At the DFT-PBE level, GeSiO4 (C2, no. 5) (at 6 GPa) shows a lattice parameter a of 4.610 Å, a lattice parameter b of 8.754 Å, a cell parameter along the c axis of 7.997 Å, a crystallographic density D_x of 3.390 g/cm3, a ⟨d_NN⟩ of 1.649 Å and a shortest Si nearest-neighbour distance of 1.607 Å.

At the DFT-PBEsol level, WIr3O8 (R-3) shows a lattice parameter a of 6.933 Å, a cell parameter along the c axis of 8.490 Å, a crystallographic density D_x of 12.52 g/cm3 and a ⟨d_NN⟩ of 1.984 Å.

At the DFT-PBEsol level, Y2Sc3N5 (Immm) shows a lattice parameter a of 3.274 Å, a lattice parameter b of 4.650 Å, a cell parameter along the c axis of 16.40 Å, a crystallographic density D_x of 5.091 g/cm3 and a ⟨d_NN⟩ of 2.280 Å.

At the DFT-PBEsol level, In4P3As (Amm2, no. 38) (-2% uniaxial strain along [001]) shows a lattice parameter a of 4.226 Å, a lattice parameter b of 8.451 Å, a cell parameter along the c axis of 11.62 Å, a crystallographic density D_x of 5.020 g/cm3, a ⟨d_NN⟩ of 2.552 Å and a shortest As nearest-neighbour distance of 2.598 Å.

At the DFT-PBEsol level, InGaP2 (P3m1) (+2% uniaxial strain along [11-20]) shows a lattice parameter a of 3.988 Å, a cell parameter along the c axis of 13.15 Å, a crystallographic density D_x of 4.459 g/cm3, a ⟨d_NN⟩ of 2.422 Å, a shortest P nearest-neighbour distance of 2.359 Å and a maximum distance from P to its first-shell neighbors of 2.549 Å.

At the DFT-PBEsol level, HfTi3Si4 (Pmmm, no. 47) (-0.5% biaxial strain in the (010) plane) shows a lattice parameter a of 3.642 Å, a lattice parameter b of 4.296 Å, a cell parameter along the c axis of 7.570 Å, a crystallographic density D_x of 6.090 g/cm3, a ⟨d_NN⟩ of 2.607 Å and a shortest Hf nearest-neighbour distance of 2.678 Å.

At the DFT-PBEsol level, Li2Ni3SbO8 (R-3m, no. 166) shows a lattice parameter a of 5.781 Å, a cell parameter along the c axis of 14.62 Å, a crystallographic density D_x of 5.178 g/cm3 and a ⟨d_NN⟩ of 1.925 Å.

At the DFT-PBE level, Ba2FeTaO6 (P4/mmm, no. 123) (-1% biaxial strain in the (001) plane) (remark: not the ground state) shows a lattice parameter a of 3.998 Å, a cell parameter along the c axis of 8.604 Å, a crystallographic density D_x of 7.336 g/cm3, a ⟨d_NN⟩ of 2.156 Å, a shortest Ta nearest-neighbour distance of 1.988 Å and a maximum distance from Ta to its first-shell neighbors of 1.999 Å.

At the DFT-PBEsol level, MoCrC2 (P63/mmc, no. 194) (-2% biaxial strain in the (0001) plane) shows a lattice parameter a of 2.738 Å, a cell parameter along the c axis of 10.98 Å, a crystallographic density D_x of 8.012 g/cm3, a ⟨d_NN⟩ of 2.057 Å, a shortest Cr nearest-neighbour distance of 2.018 Å and a maximum distance from Cr to its first-shell neighbors of 2.018 Å.

According to DFT (LDA), Nb4AsP3 (Cm) (+2% biaxial strain in the (001) plane) has a lattice parameter a of 12.02 Å, a lattice parameter b of 3.384 Å, a cell parameter along the c axis of 6.591 Å, a crystallographic density D_x of 6.977 g/cm3, a ⟨d_NN⟩ of 2.533 Å and a shortest P nearest-neighbour distance of 2.522 Å.

At the DFT-r2SCAN level, Pb2SnGe (P-4m2, no. 115) shows a lattice parameter a of 4.632 Å, a cell parameter along the c axis of 6.570 Å, a crystallographic density D_x of 7.135 g/cm3, a ⟨d_NN⟩ of 2.810 Å, a shortest Sn nearest-neighbour distance of 2.901 Å and a maximum distance from Sn to its first-shell neighbors of 2.901 Å.

Experimentally, unstrained SnO (P4/nmm) has a = 3.8, c = 4.84 Å. Experimentally, unstrained SnO (tP4, P4/nmm) has a density of 6.45 g/cm³. According to r2SCAN+D3(BJ), α-SnO (-2% biaxial strain in the (001) plane) has a lattice parameter a of 3.725 Å, a cell parameter along the c axis of 4.823 Å, a crystallographic density D_x of 6.685 g/cm3, a ⟨d_NN⟩ of 2.203 Å, a shortest O nearest-neighbour distance of 2.203 Å and a maximum distance from O to its first-shell neighbors of 2.203 Å.

According to DFT-PBEsol, CdZnS2 (P-4m2, no. 115) (+2.25% biaxial strain in the (001) plane) has a lattice parameter a of 4.022 Å, a cell parameter along the c axis of 5.484 Å, a crystallographic density D_x of 4.528 g/cm3, a ⟨d_NN⟩ of 2.396 Å, a shortest Cd nearest-neighbour distance of 2.518 Å and a maximum distance from Cd to its first-shell neighbors of 2.518 Å.

At the DFT-PBE level, Pd3In3Sn2 (R3m, no. 160) shows a lattice parameter a of 4.541 Å, a cell parameter along the c axis of 30.57 Å, a crystallographic density D_x of 8.225 g/cm3, a ⟨d_NN⟩ of 2.819 Å, a shortest In nearest-neighbour distance of 2.755 Å and a maximum distance from In to its first-shell neighbors of 3.758 Å.

At the DFT-PBE level, PtCu3Sn4 (P2/m, no. 10) (+1% biaxial strain in the (010) plane) shows a lattice parameter a of 5.272 Å, a lattice parameter b of 4.167 Å, a cell parameter along the c axis of 7.263 Å, a crystallographic density D_x of 8.957 g/cm3, a ⟨d_NN⟩ of 2.680 Å and a shortest Sn nearest-neighbour distance of 2.722 Å.

At the PBE+D3(BJ) level, ReSSe (P-6m2, no. 187) shows a lattice parameter a of 3.165 Å, a cell parameter along the c axis of 12.36 Å, a crystallographic density D_x of 9.208 g/cm3 and a ⟨d_NN⟩ of 2.467 Å.

At the DFT-PBEsol level, HfZr3O8 (P-4m2, no. 115) (-1% uniaxial strain along [110]) shows a lattice parameter a of 3.566 Å, a cell parameter along the c axis of 10.36 Å, a crystallographic density D_x of 7.314 g/cm3, a ⟨d_NN⟩ of 2.068 Å, a shortest O nearest-neighbour distance of 2.064 Å and a maximum distance from O to its first-shell neighbors of 2.070 Å.

According to DFT-PBE, PbTiN2 (R-3m, no. 166) (at 4 GPa) has a lattice parameter a of 3.170 Å, a cell parameter along the c axis of 17.84 Å, a crystallographic density D_x of 9.087 g/cm3, a ⟨d_NN⟩ of 2.250 Å, a shortest Pb nearest-neighbour distance of 2.641 Å and a maximum distance from Pb to its first-shell neighbors of 2.641 Å.

According to DFT-PBEsol, Pb5STe4 (I4/mmm, no. 139) has a lattice parameter a of 4.495 Å, a cell parameter along the c axis of 31.66 Å, a crystallographic density D_x of 8.194 g/cm3, a ⟨d_NN⟩ of 3.101 Å, a shortest S nearest-neighbour distance of 2.931 Å and a maximum distance from S to its first-shell neighbors of 3.179 Å.

According to DFT-PBEsol, Pb2BiTaO6 (Amm2, no. 38) (+1.5% biaxial strain in the (100) plane) has a lattice parameter a of 7.990 Å, a lattice parameter b of 6.425 Å, a cell parameter along the c axis of 6.614 Å, a crystallographic density D_x of 8.806 g/cm3, a ⟨d_NN⟩ of 2.074 Å and a shortest Ta nearest-neighbour distance of 1.844 Å.

According to DFT-PBEsol, CdPbSTe (R3m, no. 160) has a lattice parameter a of 4.198 Å, a cell parameter along the c axis of 20.57 Å, a crystallographic density D_x of 7.606 g/cm3 and a ⟨d_NN⟩ of 2.877 Å.

According to rev-vdW-DF2, TiMoTe4 (P-6m2, no. 187) has a lattice parameter a of 3.636 Å, a cell parameter along the c axis of 13.80 Å, a crystallographic density D_x of 6.875 g/cm3, a ⟨d_NN⟩ of 2.761 Å, a shortest Mo nearest-neighbour distance of 2.754 Å and a maximum distance from Mo to its first-shell neighbors of 2.754 Å.

At the DFT-PBEsol level, CuZnO2 (P3m1, no. 156) (at 10 GPa) shows a lattice parameter a of 3.102 Å, a cell parameter along the c axis of 15.54 Å, a crystallographic density D_x of 6.192 g/cm3, a ⟨d_NN⟩ of 1.908 Å and a mean distance d_avg of the 4 nearest atoms from the Cu site of 1.907 Å.

Measurements on CaCd2As2 (P-3m1) find a = 4.391, c = 7.184 Å (CaAl2Si2 type, X-ray diffraction) and a density of 5.74 g/cm³ (CaAl2Si2 type, X-ray density, X-ray diffraction). According to DFT-PBE, CaCd2As2 (P-3m1, no. 164) has a lattice parameter a of 4.452 Å, a cell parameter along the c axis of 7.228 Å, a crystallographic density D_x of 5.552 g/cm3 and a ⟨d_NN⟩ of 2.807 Å.

According to PBE+D3(BJ), Ga4SeS3 (P3m1, no. 156) (-0.8% biaxial strain in the (0001) plane) has a lattice parameter a of 3.620 Å, a cell parameter along the c axis of 15.64 Å, a crystallographic density D_x of 4.247 g/cm3, a ⟨d_NN⟩ of 2.379 Å, a shortest Ga nearest-neighbour distance of 2.358 Å and a maximum distance from Ga to its first-shell neighbors of 2.456 Å.

At the DFT-PBEsol level, CrCS (Pmn21, no. 31) (+1.6% biaxial strain in the (001) plane) shows a lattice parameter a of 2.936 Å, a lattice parameter b of 5.307 Å, a cell parameter along the c axis of 4.236 Å, a crystallographic density D_x of 4.835 g/cm3, a ⟨d_NN⟩ of 1.803 Å and a shortest S nearest-neighbour distance of 1.720 Å.

In the lab, unstrained GaSe (P63/mmc) shows a = 3.749, c = 15.907 Å. In the lab, unstrained GaSe (hexagonal, P63/mmc) shows a density of 5.03 g/cm³. At the PBE+D3(BJ) level, 2H beta-GaSe (-0.8% biaxial strain in the (0001) plane) shows a lattice parameter a of 3.737 Å, a cell parameter along the c axis of 15.97 Å, a crystallographic density D_x of 5.115 g/cm3, a ⟨d_NN⟩ of 2.453 Å, a shortest Ga nearest-neighbour distance of 2.441 Å and a maximum distance from Ga to its first-shell neighbors of 2.466 Å.

According to DFT-PBE, Y2Ni3PCl (R3m, no. 160) (+1% uniaxial strain along [0001]) has a lattice parameter a of 5.309 Å, a cell parameter along the c axis of 15.19 Å, a crystallographic density D_x of 5.647 g/cm3, a ⟨d_NN⟩ of 2.394 Å, a shortest Y nearest-neighbour distance of 2.711 Å and a maximum distance from Y to its first-shell neighbors of 3.180 Å.

According to PBE+U, Ca5Ni2VO10 (I4/mmm, no. 139) has a lattice parameter a of 5.145 Å and a cell parameter along the c axis of 16.89 Å.

At the rev-vdW-DF2 level, WMoSTe3 (Pmc21, no. 26) shows a lattice parameter a of 3.437 Å, a lattice parameter b of 5.943 Å, a cell parameter along the c axis of 13.97 Å, a crystallographic density D_x of 8.083 g/cm3, a ⟨d_NN⟩ of 2.575 Å and a shortest Te nearest-neighbour distance of 2.717 Å.

At the rVV10 level, AlBN2 (P-6m2, no. 187) shows a lattice parameter a of 2.882 Å, a cell parameter along the c axis of 6.518 Å, a crystallographic density D_x of 2.331 g/cm3 and a ⟨d_NN⟩ of 1.664 Å.

At the DFT-PBEsol level, KNa2Cl3 (Immm) (+1% uniaxial strain along [100]) shows a lattice parameter a of 4.113 Å, a lattice parameter b of 5.892 Å, a cell parameter along the c axis of 12.28 Å, a crystallographic density D_x of 2.136 g/cm3, a ⟨d_NN⟩ of 2.821 Å and a shortest K nearest-neighbour distance of 2.946 Å.